First-principles data

| Crystal | Space group | Case | Functional | Mean atomic volume [Å^3/atom] | measured |
|---|---|---|---|---|---|
| Mn2Fe3Ga3 | Cm | - | r²SCAN | 13.1 | - |
| La2Ni4ZnGe3 | P4mm | - | r²SCAN | 17.4 | - |
| TiTaC2 | R-3m | - | r²SCAN | 10.7 | - |
| YSrF$_{5}$ | C2/c, #15 | - | r²SCAN | 13.6 | - |
| Ni$_{2}$Co | Cmcm, #63 | - | r²SCAN | 10.6 | - |
| ZnTi$_{3}$B$_{4}$ | Pmmm, #47 | - | r²SCAN | 10.1 | - |
| Ti6Ge2C | P-3m1 | - | r²SCAN | 15.4 | - |
| MoSi2-type Al$_{2}$Fe | - | - | r²SCAN | 12.6 | - |
| Sn$_{2}$Cd$_{4}$Sr | Cmmm, #65 | - | r²SCAN | 26.3 | - |
| InNbO3 | Fd-3m | - | r²SCAN | 14.8 | - |
| ordered Sn$_{0.125}$Ge$_{0.875}$ | P$\bar{4}$3m, #215 | - | r²SCAN | 24.3 | - |
| rock-salt ScBi | Fm-3m | - | r2SCAN+rVV10 | 26.8 | - |
| Zn$_{5}$Hf | F$\bar{4}$3m, #216 | - | r²SCAN | 15.5 | - |
| Pb$_{5}$La$_{8}$Ge | I$\bar{4}$, #82 | - | r²SCAN | 34.1 | - |
| CuZn3 | P63/mmc | - | r²SCAN | 13.1 | - |
| ScCuBaTe$_{3}$ | Cmcm, #63 | - | r²SCAN | 29.6 | - |
| PrRh2Ge2 | I4/mmm | - | r²SCAN | 18.3 | volume = 17.95 Å³/atom (diffraction) |
| Ca$_{2}$PI | R$\bar{3}$m, #166 | - | r2SCAN+rVV10 | 29.2 | volume = 29.75 Å³/atom (diffraction) |
| ordered Zr$_{0.8}$Ti$_{0.2}$N | I4/m, #87 | - | r²SCAN | 11.6 | - |
| HfCuGe2 | P4/nmm | - | r²SCAN | 16.1 | - |
| Ba$_{3}$P$_{2}$ | Pnma, #62 | without spin polarization | r2SCAN+rVV10 | 34.8 | - |
| CaHI | P4/nmm, #129 | - | r2SCAN+rVV10 | 23.4 | volume = 24.70 Å³/atom (diffraction) |
| Ni$_{6}$Fe$_{5}$Ge | Immm, #71 | - | r²SCAN | 11.3 | - |
| SrSi$_{2}$ | P4$_{3}$32, #212 | - | r²SCAN | 23.4 | volume = 23.26 Å³/atom (diffraction) |
| In$_{3}$HgBa$_{2}$ | Cm, #8 | - | r²SCAN | 32.2 | - |
| VNb$_{2}$ | I4/mmm, #139 | - | r²SCAN | 16.8 | - |
| Sc6Co2Si | P-62m | - | r²SCAN | 19.6 | - |
| Ga$_{2}$SrAs$_{2}$O$_{7}$ | Pnma, #62 | - | r²SCAN | 15.9 | - |
| Ca$_{4}$N$_{2}$S | Cmcm, #63 | - | r2SCAN+rVV10 | 18.7 | - |
| Ga$_{3}$Y | Pm$\bar{3}$m, #221 | - | r²SCAN | 19.1 | - |
| delta′-Al$_{3}$Li | - | - | r²SCAN | 16.0 | - |
| AuBe5-type Ni$_{5}$Zr | F$\bar{4}$3m, #216 | - | r²SCAN | 12.2 | - |